Formula; Space group; experiment; Functional; Remark; Atomic volume [Å^3/atom]
SnCdI2Br2; C2/m; -; DFT (LDA); -; 33.5
NbY3O7; Cmcm; -; MACE-MPA-0+D3(BJ) (machine-learned potential); -; 13.4
AgHf2; I4/mmm; -; DFT-PBE; -; 20.7
CsCl-type ZnLa; -; volume = 26.37 Å³/atom (diffraction); DFT-PBE; -; 26.6
Bi4Te3; C2/m; Bi4Te3 (R-3m): volume = 34.22 Å³/atom (diffraction); GFN1-xTB (tight binding); -; 31.4
fcc ruthenium; -; Ru (P63/mmc): volume = 13.57 Å³/atom (diffraction); PET-OMat-S (machine-learned potential); -; 13.8
Zr2Ag; I4/mmm; volume = 21.08 Å³/atom (diffraction); EAM (force field); doubtful: it relaxed to a cell whose proportions differ from the given one's by over 8%; 21.4
A15 AuNb3; -; volume = 17.66 Å³/atom (diffraction); DFT-PBEsol; -; 17.3
LiZr; P4/nmm; -; DFT-PBE; -; 21.7
Ge2SiP3; Cm; -; SevenNet-l3i5+D3(BJ) (machine-learned potential); -; 19.9
Zn2MgO3; P3m1; -; DFT (LDA); -; 11.4
Co; Fm-3m; volume = 11.13 Å³/atom (diffraction); MEAM (force field); -; 11.1
Cd3SeTe2; P31m; -; PET-OMat-S+D3(BJ) (machine-learned potential); -; 32.6
alpha-tantalum hemicarbide; P-3m1; volume = 13.77 Å³/atom (293 K, diffraction); DFT-PBE; -; 14.0
Ni2Cu2Al3; C2/m; -; MACE-MPA-0 (machine-learned potential); -; 12.5
alpha-gallium telluride; -; volume = 29.94 Å³/atom (diffraction); PET-OMAD-S+D3(BJ) (machine-learned potential); -; 27.5